{"formula": "C14 Os2Hf", "xc": "r2SCAN", "theoretical band-gap energy [eV]": 0.00, "experiment": "band gap 0 eV (a metal, no gap)"}
{"formula": "lanthanum gallate (LaGaO3)", "sg": "I4/mcm", "xc": "HSE06", "theoretical band-gap energy [eV]": 4.87, "experiment": "LaGaO3 (Pnma): band gap 4.4 eV"}